Computed values

Task: estimate the r2SCAN+rVV10 result for Se2S7 (C2, monoclinic).
Answer: mean atomic volume 29.8 Å3/atom

Q: What does r2SCAN give for AlTa2Ti2C3(10-10) surface (P63/mmc, hexagonal)?
A: The E_vac − E_F is 4.21 eV.

In the lab, Al2MgO4 (Fd-3m) shows a volume of 9.42 Å³/atom (diffraction).
Q: What does r2SCAN+rVV10 give for calcium ferrite-type Al2MgO4?
A: The mean atomic volume is 8.5 Å3/atom.

Task: estimate the HSE06, as a correction to r2SCAN+rVV10 result for the (10-10) surface of MnSe (P63mc) (remark: about 0.3 eV less on a face of like energy).
Answer: E_vac − E_VBM (HSE06) 6.95 eV and E_vac − E_C (HSE06) 3.62 eV

Task: estimate the r2SCAN+rVV10 result for ZnHg2BaTe4 (I-42m, tetragonal).
Answer: density 7.11 g/cm3, energy relative to the most stable decomposition products 81 meV/atom, cohesive energy E_c 2.57 eV per atom and D(E_F) 0.09 per eV per atom

Task: estimate the RPBE result for PdFe3(001) surface (P4/nmm, tetragonal) (slab: large).
Answer: RPBE ΔE_ads(*H) -0.24 eV, RPBE ΔE_ads(*N) -0.76 eV and RPBE adsorption energy of H relative to that of N 0.51 eV

Task: estimate the r2SCAN result for LiCa3Zn(PO4)3 (Cc).
Answer: mean atomic volume 12.0 Å3/atom

Q: What does HSE06 with spin-orbit coupling give for Pd3NiS4 (P42/m, tetragonal)?
A: The difference between the direct and fundamental band gaps (HSE06+SOC) is 0.25 eV and the HSE06 energy gap without minus with spin-orbit interaction is -0.01 eV.

Task: estimate the r2SCAN+U result for Sc11V4O25 (P1).
Answer: ΔH_f -3.45 eV per atom

Q: What does PBEsol give for V_Al[0] in Zr20Al6N15 (Amm2, orthorhombic)?
A: The M_tot(with vacancy) − M_tot(pristine) is 0.00 μ_B.

Q: What does r2SCAN+U give for MnMg7O8 (Fm-3m, cubic)?
A: The ΔH_f is -2.90 eV per atom.

Task: estimate the PBEsol result for Ti5KO4Te2 (P4/mmm, tetragonal).
Answer: shear modulus μ 32 GPa and elastic modulus (E) 84 GPa

Q: What does r2SCAN+rVV10 give for CsTh2Ga5 (R-3m)?
A: The magnetization M is 0.00 μB per atom.

Q: What does r2SCAN give for Hf3Zr3Si3P2Se (Cmcm)?
A: The magnetization M is 0.00 μB per atom.

Q: What does r2SCAN+rVV10 give for CoAc2Si (R3m, rhombohedral)?
A: The energy cost of exfoliation per unit area (ΔE_exf) is 61.9 meV/Å^2.

Task: estimate the the study of a magnetic slab (r2SCAN) result for TiMnCo2Sb2 (I-42d).
Answer: surface enhancement of the magnetic moment of the most magnetic element 0.18 μ_B